DFT results

At the DFT-PBEsol level, monoclinic Ga6P3NSb2 (space group Cm, no. 8) shows a calculated VBM–CBM gap of 0.00 eV.

According to DFT-HSE06, orthorhombic Al5InAs6 (space group C222, no. 21) has a calculated VBM–CBM gap of 2.10 eV.

According to GW (G0W0 from r2SCAN), cubic HfLi3NaS4 (space group P-43m, no. 215) has a calculated VBM–CBM gap of 5.62 eV.

At the OFR2 level, rhombohedral Bi4Ga4CdTe (space group R3m, no. 160) (+3% biaxial strain parallel to (11-20)) shows a calculated VBM–CBM gap of 0.00 eV.

According to mBEEF, Al5In3 (space group Amm2) has a calculated VBM–CBM gap of 0.00 eV.

At the DFT-r2SCAN level, cubic dimagnesium silicide (space group Fm-3m, no. 225) (+3% biaxial strain parallel to (110)) shows a calculated VBM–CBM gap of 0.25 eV. In the lab, unstrained Mg2Si (cubic, Fm-3m) shows a band gap of 0.77 eV.

According to WC, rhombohedral AuZr2C (space group R-3m, no. 166) has a calculated VBM–CBM gap of 0.00 eV.

According to DFT-r2SCAN, rhombohedral CaBaPBr (space group R3m, no. 160) (at the lattice parameters of BaCaPCl) has a calculated VBM–CBM gap of 1.59 eV.

According to CAM-B3LYP, LaSeF (space group R-3m) (on the lattice of LaSF) has a calculated VBM–CBM gap of 6.11 eV. In experiments on unstrained LaSeF (P4/nmm), the band gap is 2.2 eV.

According to DD-RSH-CAM, monoclinic ordered Cs0.5KRb0.5AuP (space group Pm, no. 6) (-1% biaxial strain parallel to (001)) has a calculated VBM–CBM gap of 1.92 eV.

According to r2SCAN+SOC, tetragonal Pt2LaMg2 (space group I4/mmm, no. 139) has a calculated VBM–CBM gap of 0.00 eV.

At the DFT (LDA) level, B2 ruthenium monoaluminide (space group Pm-3m, no. 221) (-1.5% biaxial strain parallel to (110)) shows a calculated VBM–CBM gap of 0.00 eV. When unstrained RuAl (Pm-3m) is measured, the band gap is 0 eV (metallic, no gap).

At the DFT-HSE06 level, monoclinic Pb2Na2Se3 (space group C2/m, no. 12) shows a calculated VBM–CBM gap of 1.82 eV.

According to DSH, Sr4P2ClBr (space group P2/m) has a calculated VBM–CBM gap of 2.88 eV.

According to HISS, Ca2AsPS6 (space group R3) has a calculated VBM–CBM gap of 3.88 eV.

At the rSCAN level, rock-salt ZnO (space group Fm-3m) (+0.75% uniaxial strain along [001]) shows a calculated VBM–CBM gap of 1.52 eV. When unstrained ZnO (wurtzite, P63mc) is measured, the band gap is 3.37 eV (bulk).